Compound	Space group	experiment	Functional	Shear modulus [GPa]	Modulus of elasticity in tension [GPa]
Ni₈Bi₈O₂₃	Pmn2₁, #31	-	DFT (r2SCAN)	59	151
Zn₂SbAs	Pca2₁, #29	-	r²SCAN+rVV10	40	99
Ge₁₉S₂₂	Amm2, #38	-	r²SCAN+D4	16	40
Zr₂CO	I4₁/amd, #141	-	DFT (r2SCAN)	137	338
Sn₂Ti₅Cu₇Na₁₄O₂₈	P1̄, #2	-	r²SCAN+U	66	166
Zn2Ru5Te12	Pmn21	-	r²SCAN+rVV10	60	150
PtNi₂Fe	Cmcm, #63	-	DFT (r2SCAN)	88	234
GeV₃O₉	Cc, #9	-	r²SCAN+U	32	80
GaInO₃	R3̄, #148	-	DFT (r2SCAN)	81	214
D019 AlTi₃	-	shear modulus 59 GPa, Young's modulus 145 GPa (polycrystal, 298 K, stoichiometric binary)	DFT (r2SCAN)	65	166
MoTc6C	R-3	-	DFT (r2SCAN)	124	328
Tl2Ag2TeS	P21/m	-	r²SCAN+rVV10	13	36
BeThB₃	P4/mbm, #127	-	DFT (r2SCAN)	132	310
LaSr₂O₃	R3̄m, #166	-	r²SCAN+rVV10	28	75
LiSc2F7	I-4m2	-	DFT (r2SCAN)	30	76
Sc₅B₄N₃	P3̄m1, #164	-	DFT (r2SCAN)	181	418
V₃TaBi₄O₁₆	P2, #3	-	r²SCAN+U	31	84
delafossite CuLaO₂	-	-	r²SCAN+U	27	75
HfTe₂O₈	P2₁, #4	-	r²SCAN+rVV10	86	211
Zn4SeS3	P63mc	-	DFT (r2SCAN)	34	88
K₂Cu₂Se₃O₉	C2/m, #12	-	r²SCAN+U	28	72
In5AsSe6	C2	-	r²SCAN+rVV10	17	42
PdNa₂H₂	I4/mmm, #139	-	DFT (r2SCAN)	20	49
MoNb₄Hf	P3̄m1, #164	-	DFT (r2SCAN)	33	94
VNbB₂	Amm2, #38	-	DFT (r2SCAN)	216	514
Ni₂TiHf₃	Fd3̄m, #227	-	DFT (r2SCAN)	56.8	150
Zr₃YN₄	Pm3̄m, #221	-	DFT (r2SCAN)	161	395
Zn₂MgP₂	P3̄m1, #164	-	DFT (r2SCAN)	44	111
CdTe3	Cc	-	r²SCAN+rVV10	15	37
ThMg₄S₆	Cmcm, #63	-	DFT (r2SCAN)	46	115
Mo₁₁Zn₅Na₆N₂₂	P3m1, #156	-	r²SCAN+rVV10	102	262
MnSiP₅	P1̄, #2	-	DFT (r2SCAN)	102	241